Calculated properties

tetragonal Hf5Sb4 (I4/m)
functional: PET-OMAD-S (machine-learned potential)
elastic constant C44: 45.25 GPa
Poisson's ratio (Hill average): 0.280
longitudinal speed of sound in a polycrystal: 2.978 km/s
transverse speed of sound in a polycrystal: 1.647 km/s
elastic Debye temperature: 189.4 K

hexagonal Co7Mn (P-6m2)
functional: MEAM (force field)
elastic constant C44: 67.27 GPa
Poisson's ratio (Hill average): 0.322
longitudinal speed of sound in a polycrystal: 5.824 km/s
transverse speed of sound in a polycrystal: 2.984 km/s
elastic Debye temperature: 446.1 K

cubic RhZrLiSi (F-43m)
functional: GGA-PBEsol
elastic constant C44: 102.1 GPa
Poisson's ratio (Hill average): 0.290
longitudinal speed of sound in a polycrystal: 6.247 km/s
transverse speed of sound in a polycrystal: 3.397 km/s
elastic Debye temperature: 463.3 K

CrPt5 (P4/mmm)
functional: MACE-MPA-0 (machine-learned potential)
elastic constant C44: 74.59 GPa
Poisson's ratio (Hill average): 0.363
longitudinal speed of sound in a polycrystal: 4.168 km/s
transverse speed of sound in a polycrystal: 1.933 km/s
elastic Debye temperature: 262.0 K

tetragonal Pt9Co2Mn (P4/mmm)
functional: MACE-MPA-0 (machine-learned potential)
elastic constant C44: 112.4 GPa
Poisson's ratio (Hill average): 0.334
longitudinal speed of sound in a polycrystal: 4.497 km/s
transverse speed of sound in a polycrystal: 2.246 km/s
elastic Debye temperature: 305.0 K

trigonal In5BP3Sb3 (P3m1)
functional: r²SCAN
elastic constant C44: 23.92 GPa
Poisson's ratio (Hill average): 0.285
Vickers hardness (empirical estimate): 4.392 GPa
longitudinal speed of sound in a polycrystal: 4.293 km/s
transverse speed of sound in a polycrystal: 2.355 km/s
elastic Debye temperature: 258.9 K

tetragonal Na5FCl4 (I4/mmm)
functional: SevenNet-l3i5+D3(BJ) (machine-learned potential)
elastic constant C44: 9.41 GPa
Poisson's ratio (Hill average): 0.297
longitudinal speed of sound in a polycrystal: 4.532 km/s
transverse speed of sound in a polycrystal: 2.436 km/s
elastic Debye temperature: 289.2 K

rhombohedral W3Nb2 (R-3m)
functional: PET-OMAD-S (machine-learned potential)
elastic constant C44: 83.31 GPa
Poisson's ratio (Hill average): 0.346
longitudinal speed of sound in a polycrystal: 4.763 km/s
transverse speed of sound in a polycrystal: 2.312 km/s
elastic Debye temperature: 304.8 K

tetragonal Al3CoMn2 (P4/mmm)
functional: PET-OMat-S (machine-learned potential)
elastic constant C44: 125.1 GPa
Poisson's ratio (Hill average): 0.247
longitudinal speed of sound in a polycrystal: 7.070 km/s
transverse speed of sound in a polycrystal: 4.099 km/s
elastic Debye temperature: 580.8 K

tetragonal Ni3IrZr2Si4 (P-4m2)
functional: PET-OMat-S (machine-learned potential)
elastic constant C44: 86.04 GPa
Poisson's ratio (Hill average): 0.318
longitudinal speed of sound in a polycrystal: 5.922 km/s
transverse speed of sound in a polycrystal: 3.058 km/s
elastic Debye temperature: 421.3 K

tetragonal Rh9CrV2 (P4/mmm), on the lattice of V2CrCo9
functional: MACE-MPA-0 (machine-learned potential)
elastic constant C44: 353.2 GPa
Poisson's ratio (Hill average): 0.336
longitudinal speed of sound in a polycrystal: 9.263 km/s
transverse speed of sound in a polycrystal: 4.599 km/s
elastic Debye temperature: 691.5 K

tetragonal SnLi2MgS4 (P-42m)
functional: PET-OMAD-S (machine-learned potential)
elastic constant C44: 21.93 GPa
Poisson's ratio (Hill average): 0.307
longitudinal speed of sound in a polycrystal: 4.824 km/s
transverse speed of sound in a polycrystal: 2.547 km/s
elastic Debye temperature: 303.8 K

tetragonal Al5As4Bi (I-4)
functional: PET-OMAD-S (machine-learned potential)
elastic constant C44: 43.12 GPa
Poisson's ratio (Hill average): 0.271
longitudinal speed of sound in a polycrystal: 4.880 km/s
transverse speed of sound in a polycrystal: 2.735 km/s
elastic Debye temperature: 312.4 K

hcp Cu (P63/mmc)
functional: EAM (force field)
elastic constant C44: 29.24 GPa
Poisson's ratio (Hill average): 0.357
longitudinal speed of sound in a polycrystal: 4.798 km/s
transverse speed of sound in a polycrystal: 2.260 km/s
elastic Debye temperature: 331.0 K
experiment: Cu (Fm-3m): Poisson's ratio = 0.35 (298 K), longitudinal speed of sound = 5010 m/s, or 5.01 km/s (298 K, rolled), transverse speed of sound = 2.26 km/s (polycrystal, 293 K), Debye temperature = 345 K (calorimetric)

cubic IrSi2 (Fm-3m)
functional: WC
elastic constant C44: 35.27 GPa
Poisson's ratio (Hill average): 0.440
longitudinal speed of sound in a polycrystal: 4.988 km/s
transverse speed of sound in a polycrystal: 1.639 km/s
elastic Debye temperature: 223.5 K

tetragonal AlSnMg6 (P4/mmm), on the lattice of Mg6GaAl
functional: r²SCAN
remark: doubtful: the k-mesh, or the interpolation on it, may be too coarse
elastic constant C44: 28.14 GPa

tetragonal CuZrGe (P4/nmm)
functional: MACE-MPA-0 (machine-learned potential)
elastic constant C44: 65.24 GPa
Poisson's ratio (Hill average): 0.270
longitudinal speed of sound in a polycrystal: 5.109 km/s
transverse speed of sound in a polycrystal: 2.870 km/s
elastic Debye temperature: 373.0 K

tetragonal BiIn4Te3 (I4/mmm)
functional: PET-MAD-S 1.6 (machine-learned potential)
elastic constant C44: 16.15 GPa
Poisson's ratio (Hill average): 0.309
longitudinal speed of sound in a polycrystal: 3.199 km/s
transverse speed of sound in a polycrystal: 1.680 km/s
elastic Debye temperature: 179.6 K

rhombohedral Os3MnHf2 (R-3m)
functional: PET-OMat-S (machine-learned potential)
elastic constant C44: 66.09 GPa
Poisson's ratio (Hill average): 0.363
longitudinal speed of sound in a polycrystal: 4.320 km/s
transverse speed of sound in a polycrystal: 2.001 km/s
elastic Debye temperature: 264.5 K

hexagonal ScTi2N (P63/mmc)
functional: MACE-MPA-0 (machine-learned potential)
elastic constant C44: 27.61 GPa
Poisson's ratio (Hill average): 0.305
longitudinal speed of sound in a polycrystal: 6.826 km/s
transverse speed of sound in a polycrystal: 3.612 km/s
elastic Debye temperature: 487.7 K

tetragonal Ag3Hf (P4/nmm)
functional: PET-MAD-S 1.6 (machine-learned potential)
elastic constant C44: 58.61 GPa
Poisson's ratio (Hill average): 0.346
longitudinal speed of sound in a polycrystal: 3.408 km/s
transverse speed of sound in a polycrystal: 1.653 km/s
elastic Debye temperature: 209.0 K

tetragonal InAsS4 (I-4)
functional: PET-OMat-S (machine-learned potential)
elastic constant C44: 7.77 GPa
Poisson's ratio (Hill average): 0.282
longitudinal speed of sound in a polycrystal: 2.614 km/s
transverse speed of sound in a polycrystal: 1.440 km/s
elastic Debye temperature: 157.2 K

hexagonal Pb3Ag2 (P63/mmc)
functional: PET-OMAD-S (machine-learned potential)
elastic constant C44: 14.36 GPa
Poisson's ratio (Hill average): 0.411
longitudinal speed of sound in a polycrystal: 2.459 km/s
transverse speed of sound in a polycrystal: 0.957 km/s
elastic Debye temperature: 108.7 K

tetragonal Cu4SrP3 (P4/mmm)
functional: PET-OMat-S (machine-learned potential)
elastic constant C44: 48.67 GPa
Poisson's ratio (Hill average): 0.292
longitudinal speed of sound in a polycrystal: 5.185 km/s
transverse speed of sound in a polycrystal: 2.808 km/s
elastic Debye temperature: 374.1 K

tetragonal Al4Nb2Lu (I4/mmm)
functional: MACE-MPA-0 (machine-learned potential)
elastic constant C44: 58.95 GPa
Poisson's ratio (Hill average): 0.278
longitudinal speed of sound in a polycrystal: 5.844 km/s
transverse speed of sound in a polycrystal: 3.242 km/s
elastic Debye temperature: 408.8 K

Co2CuAl (P4/mmm), on the lattice of Ru2CuAl
functional: PET-OMat-S (machine-learned potential)
elastic constant C44: 85.90 GPa
Poisson's ratio (Hill average): 0.299
longitudinal speed of sound in a polycrystal: 4.452 km/s
transverse speed of sound in a polycrystal: 2.384 km/s
elastic Debye temperature: 335.6 K

rhombohedral ZnCr2C (R-3m)
functional: SevenNet-0 (machine-learned potential)
elastic constant C44: 51.68 GPa
Poisson's ratio (Hill average): 0.351
longitudinal speed of sound in a polycrystal: 5.881 km/s
transverse speed of sound in a polycrystal: 2.816 km/s
elastic Debye temperature: 414.4 K

cubic Sn3Y (Pm-3m), on the lattice of USn3
functional: r²SCAN
elastic constant C44: 30.54 GPa
Poisson's ratio (Hill average): 0.368
longitudinal speed of sound in a polycrystal: 3.574 km/s
transverse speed of sound in a polycrystal: 1.635 km/s
elastic Debye temperature: 186.1 K
experiment: unstrained Sn3Y (Pm-3m): Debye temperature = 210 K (calorimetric)

cubic GaYO3 (Pm-3m)
functional: GGA-PBEsol
elastic constant C44: 99.29 GPa
Poisson's ratio (Hill average): 0.273
longitudinal speed of sound in a polycrystal: 7.392 km/s
transverse speed of sound in a polycrystal: 4.132 km/s
elastic Debye temperature: 617.7 K

tetragonal CdAgPS4 (I-4)
functional: PET-OMat-S+D3(BJ) (machine-learned potential)
elastic constant C44: 13.69 GPa
Poisson's ratio (Hill average): 0.371
longitudinal speed of sound in a polycrystal: 3.369 km/s
transverse speed of sound in a polycrystal: 1.526 km/s
elastic Debye temperature: 178.6 K

rhombohedral ScLuCs2S4 (R-3m)
functional: SevenNet-0 (machine-learned potential)
elastic constant C44: 20.95 GPa
Poisson's ratio (Hill average): 0.270
longitudinal speed of sound in a polycrystal: 4.009 km/s
transverse speed of sound in a polycrystal: 2.252 km/s
elastic Debye temperature: 247.4 K

KLaCl4 (P4/mmm)
functional: PET-MAD-S 1.6 (machine-learned potential)
elastic constant C44: 8.61 GPa
Poisson's ratio (Hill average): 0.294
longitudinal speed of sound in a polycrystal: 4.002 km/s
transverse speed of sound in a polycrystal: 2.161 km/s
elastic Debye temperature: 233.2 K